First-principles data

nitratine (NaNO3) [R-3c], wavelength: 193 / HSE06 with independent particles, at long wavelengths / static refractive index (HSE06, independent-particle approximation) 1.53 / long-wavelength birefringence in the independent-particle approximation with HSE06 bands 0.279 [measured: refractive index = 1.5 (nitratine, at 589 nm, mean refractive index), size of the birefringence = 0.248 (nitratite, at 589 nm)]
quadruple perovskite SrCu3Sn4O12 / r2SCAN+U+rVV10 / four-phonon contribution to the total scattering rate of heat-carrying phonons at room temperature (BTE, r2SCAN+U) 4.5 %
CoMn2O4 [I41/amd] / r2SCAN+U, Reuss's bound at 300 K / Reuss-averaged bulk modulus at room temperature from r2SCAN with a Hubbard U correction 144.3 GPa
LiTi4N5 [C2/m, no. 12] / r²SCAN / crystal density 4.78 g/cm^3 / formation energy ΔE_cp relative to the most competing phases 8 meV per atom / E_coh 6.21 eV/atom / total DOS at the Fermi energy 0.29 per eV per atom
Sc2GaP [Cmcm] / r2SCAN+rVV10 / net magnetic moment μ 0.00 μ_B/atom
Ag2ZnSiTe4 [I-42m], (101) surface / r2SCAN+rVV10 / surface formation energy 0.40 J m⁻²
calcium thiogallate (CaGa2S4) [P21/c, no. 14] / HSE / cell volume per atom 23.0 A^3/atom [measured: volume = 22.55 Å³/atom (270 K, diffraction)]
In2Ga3As3S3 [Pmm2, no. 25] / HSE / computed min. direct gap 1.66 eV
strontium digermanide (SrGe2) [I41/amd, no. 141] / r²SCAN / crystal density 5.07 g/cm^3 / formation energy ΔE_cp relative to the most competing phases 39 meV per atom / E_coh 3.72 eV/atom / total DOS at the Fermi energy 0.36 per eV per atom
scandium monobromide (ScBr) [R-3m, no. 166] / r2SCAN+D4 (remark: the magnetic order is undecided) / net magnetic moment μ 0.42 μ_B/atom
Cd3BeS4 [P-43m, no. 215], carriers: holes / a thermal average over PBEsol's bands (fitted to HSE06's, with spin-orbit coupling) / hole conductivity effective mass (HSE06 bands) 1.549 m0
BaCr2(P2O7)2 [P-1, no. 2], (001) face / r2SCAN+U / surface formation energy 0.81 J m⁻²
Li2SeO4 [P21/c] / HSE / computed min. direct gap 4.13 eV
BiSc2O2 [I4/mmm] / r²SCAN / computed electronic band gap 0.00 eV
Ca2Ni12As7 [P-6, no. 174] / r2SCAN, from the Fermi surface / average plasma frequency 2.54 eV
yttrium carbodiimide (Y2(CN2)3) [R-3c, no. 167] / r²SCAN / r2SCAN bandgap divided by the mean electron effective mass 2.64 eV/mₑ
Sc3VO6 [R-3, no. 148] / r2SCAN+U with independent particles and r2SCAN+U's gap, at long wavelengths / long-wavelength birefringence in the independent-particle approximation 0.013 / static refractive index in the independent-particle approximation 2.15
Zn2TeS [Cm], (010) surface / r2SCAN+rVV10 / surface formation energy 0.46 J m⁻²
Cr2AlC MAX phase [P63/mmc] / r²SCAN / G 134 GPa / modulus of elasticity 317 GPa [measured: shear modulus = 121 GPa (ceramic), Young's modulus = 282 GPa (211 MAX phase)]
half-Heusler LiGaSi / perturbation theory (r2SCAN) / electronic contribution to the dielectric constant as entered in AMSET 17.4
Sc3GaO [Pm-3m, no. 221], (110) face / r²SCAN / surface formation energy 1.48 J m⁻²
Ba3Pt4As4 [Immm, no. 71] / r²SCAN / crystal density 9.89 g/cm^3 / formation energy ΔE_cp relative to the most competing phases 282 meV per atom / E_coh 4.43 eV/atom / total DOS at the Fermi energy 0.51 per eV per atom
Ba2Bi2Te5 [P-3m1] / vdW-DF-cx / formation enthalpy -0.88 eV/atom
SrSCl [Cmce, no. 64] / r2SCAN+rVV10 / cell volume per atom 25.8 A^3/atom
tavorite-type LiCr(PO4)F / r2SCAN+rVV10 / cell volume per atom 10.4 A^3/atom
NdBiTe [P4/nmm, no. 129] / r²SCAN (remark: 4f moments left out) / net magnetic moment μ 0.00 μ_B/atom
Mn2Ni [Pnma, no. 62] / r²SCAN / net magnetic moment μ 0.00 μ_B/atom
Hf3AlN [Cmcm, no. 63] / the bands' velocities (r2SCAN, with PBEsol's spin-orbit correction) / bare plasma frequency from the r2SCAN functional, after any correction for spin-orbit effects 3.82 eV
LaGaBiSb [C2221, no. 20] / r2SCAN, from the optical spectrum / intraband plasma energy ħω_p 3.35 eV
copper disulfide (CuS2) [Pnnm, no. 58] / r²SCAN / K_0 87 GPa [measured: CuS2 (Pa-3): bulk modulus = 99 GPa (powder, synchrotron X-ray diffraction in a diamond anvil cell to 29.6 GPa)]
Cu2MgGeTeSe3 [Cm], (20-1) surface / r²SCAN (remark: may be polar) / surface formation energy 0.45 J m⁻²
alpha-diniobium carbide [Pnma, no. 62] / r²SCAN / electrical resistivity due to phonon scattering at room temperature in the direction of highest conductivity (r²SCAN plus any spin-orbit coupling correction) 29.63 μΩ·cm